Computed values

W2Se3Te (No. 31)
functional: HSE06@PBE
computed minimum direct band gap: 1.276 eV

Sc2Ge2Te5 (P-3m1)
functional: LDA
computed minimum direct band gap: 0.812 eV

Ca3Zn6As3BiP2 (No. 157)
functional: HSEsol
computed minimum direct band gap: 1.048 eV

Sb2WO6 (No. 41), (010)-plane biaxial strain: +1.5%
functional: LDA
computed minimum direct band gap: 1.271 eV
lab value: Sb2WO6 (P-1): band gap 2.42 eV (nanostructure, UV-vis absorption edge of a suspension)

Ge3Si7 (No. 8), uniaxial [010] strain of -2.4%, laterally clamped
functional: GFN1-xTB (tight binding)
remark: doubtful: the gap is so narrow that the bands may be crossed or inverted
computed minimum direct band gap: 0.448 eV

WMo3O12, sheet
functional: HSE06@PBE
computed minimum direct band gap: 3.884 eV

Mg5ZnO6 (C2/m)
functional: GGA-PBE
computed minimum direct band gap: 3.756 eV

ScAlN2 (No. 123)
functional: LDA (VWN)
computed minimum direct band gap: 0.555 eV

CdZnTe2 (No. 156)
functional: HSE06@PBE
computed minimum direct band gap: 1.340 eV

delafossite AgTaN2, (0001) biaxial strain, ε_∥ = +2%, ε_⊥ = 0
functional: GGA-PBE
computed minimum direct band gap: 1.330 eV

Sn4S3Se5 (No. 8), 50% unlike-species pairs, Cm ordering
functional: PBE+D3(BJ)
computed minimum direct band gap: 0.746 eV

HfSSe, 2D sheet
functional: MS2
computed minimum direct band gap: 1.823 eV

Li8HfO6 (No. 148), at 12 gigapascals
functional: GGA-PBEsol
computed minimum direct band gap: 5.953 eV

SnSi7 (No. 121)
functional: HSE06@PBE
computed minimum direct band gap: 1.173 eV

PbHgS2 (No. 160)
functional: PBE+D3(BJ)
computed minimum direct band gap: 1.109 eV

Cd4SbB3O10 (No. 8), (010)-plane biaxial strain: -3%
functional: HSE06@PBE
computed minimum direct band gap: 4.056 eV